Simulation summary

MACE-MPA-0 (machine-learned potential) predicts that PdNiGe₂ (space group Pmn2₁, No. 31) (under uniaxial strain of +1.5% in the [001] direction) has a volume of 15.2 A^3/atom.
AM05 predicts that Hf₄AlGeC₂ (space group P6̄m2, No. 187) (at the lattice parameters of Ti₄AlGeC₂) has a near-Fermi-level density of states (DOS, window half-width ≈ 0.2 eV) of 0.340 states/eV per atom.
PBEsol gives Y₂InGaO₆ (space group R3, No. 146) a volume of 12.6 A^3/atom.
rev-vdW-DF2 gives MnI₂ (space group C2/m, No. 12) (under uniaxial strain of -0.8% in the [010] direction) a cell length a of 7.129 Å, a unit-cell parameter b of 4.052 Å, a lattice parameter c of 6.755 Å, a calculated density of 5.255 g cm⁻³, a mean NN distance of 2.870 Å and a shortest Mn nearest-neighbour distance of 2.870 Å. In the lab, unstrained MnI2 (CdI2 type, P-3m1) shows a density of 5.01 g/cm³ (from X-ray lattice parameters, X-ray diffraction).
LAK gives A15 Cr₃Si ((111) in-plane biaxial strain of -1.2%) a near-Fermi-level density of states (DOS, window half-width ≈ 0.2 eV) of 0.645 states/eV per atom, an E_strained − E_unstrained of 5.750 meV atom⁻¹ and a mean in-plane stress σ∥ (positive = tensile) of -6.436 GPa.
PBE+D3(BJ) gives 1T-SnSSe ((0001) in-plane biaxial strain of -1.2%) a cell length a of 3.710 Å, a lattice parameter c of 5.978 Å, a calculated density of 5.355 g cm⁻³, a mean NN distance of 2.631 Å, a shortest Sn nearest-neighbour distance of 2.602 Å and a maximum first-shell Sn–neighbour separation r_max of 2.688 Å.
MACE-MPA-0 (machine-learned potential) predicts that Cs₂LiInCl₆ (space group P4/mmm, No. 123) (remark: doubtful: it relaxed to a cell whose proportions differ from the given one's by over 8%) has a volume of 32.1 A^3/atom. Experiment gives Cs2LiInCl6 (R-3m) a volume of 28.02 Å³/atom (diffraction).
SevenNet-l3i5 (machine-learned potential) predicts that ordered Zr₀.₇₅Hf₀.₂₅O₂ (space group P4̄3m, No. 215) has a second-order elastic constant C11 of -386.3 GPa, a second-order elastic constant C12 of 494.8 GPa and a second-order elastic constant C44 of 28.92 GPa.
PBEsol predicts that Rb₂CuSbCl₆ (space group P3̄m1, No. 164) (6 GPa) has a volume of 22.5 A^3/atom.
r2SCAN gives CaNiSi₂O₆ (space group C2/c, No. 15) (under uniaxial strain of -1% in the [001] direction) a maximum local spin moment of 1.712 μ_B.
PBE+D3(BJ) predicts that AlSbTe₃ (space group R3m, No. 160) (remark: doubtful) has a near-Fermi-level density of states (DOS, window half-width ≈ 0.2 eV) of 0.092 states/eV per atom.
PBE gives a freestanding sheet of Nb₃SnSe₂S₆ (both in-plane lattice constants changed by +6%) a near-Fermi-level density of states (DOS, window half-width ≈ 0.2 eV) of 0.413 states/eV per atom, an E_strained − E_unstrained of 60.36 meV atom⁻¹ and an avg. in-plane σ2D (tension > 0) of 3.782 N/m.
PBE+D3(BJ) gives cubic GaAs a formation energy per atom of -0.31 eV/atom. Experiment gives it a formation enthalpy of -17 kcal/mol (298 K).
MACE-MPA-0 (machine-learned potential) predicts that KCu3VS4 (space group P-43m) has a volume of 21.3 A^3/atom.
PBE gives Ni₃Sn₄ (space group C2/m, No. 12) (1.5 GPa) a cell length a of 12.25 Å, a unit-cell parameter b of 4.079 Å, a lattice parameter c of 5.250 Å, a calculated density of 8.541 g cm⁻³, a mean NN distance of 2.600 Å and a shortest Ni nearest-neighbour distance of 2.544 Å. In the lab, Ni3Sn4 (C2/m) shows a = 12.214, b = 4.06, c = 5.219 Å (diffraction, on the paper's own axes). In the lab, Ni3Sn4 (C2/m) at ambient pressure shows a density of 8.65 g/cm³ (298 K).
PBE gives KCuVN₂ (space group P4̄m2, No. 115) (under uniaxial strain of +2% in the [110] direction) a net spin moment of 0.19 Bohr magnetons per atom.
MACE-MPA-0 (machine-learned potential) gives Fe₃CoNi₈ (space group Pmmm, No. 47) ((100) in-plane biaxial strain of -2.25%) an E_strained − E_unstrained of 11.05 meV atom⁻¹ and a mean in-plane stress σ∥ (positive = tensile) of -7.468 GPa.
PBE gives Rb₂PbO₃ (space group Cmc2₁, No. 36) ((001) in-plane biaxial strain of -1%) a cell length a of 11.04 Å, a unit-cell parameter b of 7.392 Å, a lattice parameter c of 6.167 Å, a calculated density of 5.622 g cm⁻³, a mean NN distance of 2.360 Å and a shortest O nearest-neighbour distance of 2.050 Å. In the lab, Rb2PbO3 (Cmc21) shows a = 10.84, b = 7.49, c = 6.01 Å (on the paper's own axes). In the lab, unstrained Rb2PbO3 (Pnma) shows a density of 5.69 g/cm³ (directly measured, not X-ray density).
PBE predicts that ordered Ga₀.₅Al₀.₅Bi (space group P3m1, No. 156) (under uniaxial strain of -1.5% in the [0001] direction) has a near-Fermi-level density of states (DOS, window half-width ≈ 0.2 eV) of 0.043 states/eV per atom, an E_strained − E_unstrained of 1.781 meV atom⁻¹ and an axial stress under uniaxial loading (tensile positive) of -1.113 GPa.
PBEsol predicts that MgZnSn₂O₆ (space group R3, No. 146) ((0001) in-plane biaxial strain of -1.2%) has a cell length a of 5.228 Å, a lattice parameter c of 14.24 Å, a calculated density of 6.251 g cm⁻³, a mean NN distance of 2.027 Å, a shortest Zn nearest-neighbour distance of 2.022 Å and a maximum first-shell Zn–neighbour separation r_max of 2.022 Å.
MACE-MPA-0 (machine-learned potential) gives Ir₆TaGeSi (space group P6̄, No. 174) a volume of 14.5 A^3/atom.
r2SCAN gives VTaSe₄ (space group P6̄m2, No. 187) ((0001) in-plane biaxial strain of -1.6%) a net spin moment of 0.15 Bohr magnetons per atom.
MS2 predicts that HfVTi₂O₈ (space group Cmm2, No. 35) has a maximum local spin moment of 0.959 μ_B.
PBEsol predicts that Ti₃W₃Al₂C₄ (space group P3m1, No. 156) has a calculated density of 9.192 g cm⁻³, a mean NN distance of 2.214 Å, a cell length a of 2.992 Å, a lattice parameter c of 18.58 Å and a mean radius of the first coordination shell around the titanium site of 2.125 Å.
vdW-DF-cx predicts that NbTi₃O₈ (space group P2/m, No. 10) ((010) in-plane biaxial strain of -1%) (remark: doubtful) has a near-Fermi-level density of states (DOS, window half-width ≈ 0.4 eV) of 0.326 states/eV per atom.
PW91 predicts that IrCu (space group P4/mmm) has a volume of 13.5 A^3/atom.
PBE gives Ta₂CN (space group P6̄m2, No. 187) (+2.4% strain along the [0001] axis, no transverse cell relaxation) (remark: without LO-TO splitting) a highest-frequency Γ mode without LO–TO splitting of 620 cm⁻¹.
PBE predicts that BaAlSiH (space group P3m1) (+2% biaxial strain in the (10-10) plane) has a volume of 21.7 A^3/atom.
PBE+U predicts that Cs₄CaMn₃F₁₂ (space group R3̄m, No. 166) has a volume of 19.0 A^3/atom.
PET-MAD-S 1.6 (machine-learned potential) predicts that GaAlO3 (space group P21) (+1.5% uniaxial strain along [100]) has an E_strained − E_unstrained of 0.945 meV atom⁻¹ and an axial stress under uniaxial loading (tensile positive) of 1.460 GPa.
PET-OMat-S (machine-learned potential) predicts that VO₂(R) (under uniaxial strain of +2% in the [100] direction) has a volume of 10.4 A^3/atom. Experiment gives unstrained VO2 (P42/mnm) a volume of 9.77 Å³/atom (diffraction).
LDA predicts that As3Ga3N4Sb2 (space group P3m1) (at 3 GPa) has a near-Fermi-level density of states (DOS, window half-width ≈ 0.4 eV) of 0.338 states/eV per atom.